Calculated properties

Crystal	Symmetry	System	Theory	Calculated VBM–CBM gap [eV]	observed
SnF₃	Fm-3m, #225	start: r²SCAN	GW (G0W0@r2SCAN)	5.94	-
SrCaCdO3	C2/m	-	hybrid DFT (HSE06)	3.63	-
CdIn2SnTe4	I222	-	hybrid DFT (HSE06)	0.00	-
KGaH₄	Pnma, #62	-	hybrid DFT (HSE06)	6.25	-
CaAlGe	P-6m2, #187	-	r2SCAN+rVV10	0.00	-
LaZnGeI	P-3m1, #164	-	hybrid DFT (HSE06)	0.90	-
NaCdSb	Pnma, #62	-	hybrid DFT (HSE06)	0.63	-
In₃TeI	Cmcm, #63	-	hybrid DFT (HSE06)	0.00	-
La₂MgTiO₆	P2₁/m, #11	-	hybrid DFT (HSE06)	4.55	-
Re₃SnSbAs₅	Fmm2, #42	-	hybrid DFT (HSE06)	1.55	-
LaAu5	P6/mmm	-	r2SCAN+rVV10	0.00	-
GaPH₂Cl₂	Imm2, #44	-	r2SCAN+D4	3.60	-
LiCl	P6₃/mmc, #194	-	DFT (r2SCAN)	6.30	LiCl (rock salt, Fm-3m): band gap = 9.4 eV (mostly low-temperature values)
Ge₂Cl₃F	Cm, #8	-	r2SCAN+rVV10	1.46	-
BaH₂SiP₄O₁₄	P-1, #2	-	hybrid DFT (HSE06)	7.86	-
Li₂SnO₂	P2₁/m, #11	-	hybrid DFT (HSE06)	2.38	-
KFeS₂	C2/c, #15	-	hybrid DFT (HSE06)	2.47	band gap = 0.35 eV
CsKCd₃O₄	Cm, #8	-	hybrid DFT (HSE06)	1.92	-
MgMn3S4	Pm-3m	-	hybrid DFT (HSE06)	3.12	-
Zr₅Ir₃N	I4/mcm, #140	-	DFT (r2SCAN)	0.00	-
NaYBr₄	P2/c, #13	-	hybrid DFT (HSE06)	5.08	-
Y₂O₂(CN₂)	P-3m1, #164	-	hybrid DFT (HSE06)	5.22	-
CsPb2Ta3O10	Amm2	-	DD-r2SCANH with spin-orbit coupling	4.33	-
Ta5GeB2	I4/mcm	-	DFT-PBE	0.00	-
Mg₆HfO₈	Fm-3m, #225	-	hybrid DFT (HSE06)	6.19	-
CsLa₂CuSe₄	Cmcm, #63	-	hybrid DFT (HSE06)	1.83	-
Na₂CO₃	C2/c, #15	-	hybrid DFT (HSE06)	6.12	-
orthorhombic HCN	-	-	hybrid DFT (HSE06)	8.18	-
LiI	P4/nmm, #129	-	HSE06+D3	4.88	LiI (NaCl structure, Fm-3m): band gap = 6.1 eV
NaCuTe	Pnma, #62	-	hybrid DFT (HSE06)	1.60	-
CuGaSeS	Pmm2, #25	-	hybrid DFT (HSE06)	1.24	CuGaSeS (I-42d): band gap = 2.08 eV (experimental value quoted from Samanta)
Li6O(PO4)Br	F-43m	-	hybrid DFT (HSE06)	7.06	-